Computed values

hexagonal trilithium nitride in P6/mmm, +2% biaxial strain in the (0001) plane
functional: r2SCAN
cell volume per atom: 11.3 Å3/atom
measured: unstrained Li3N (P6/mmm): volume 11.36 Å³/atom (diffraction)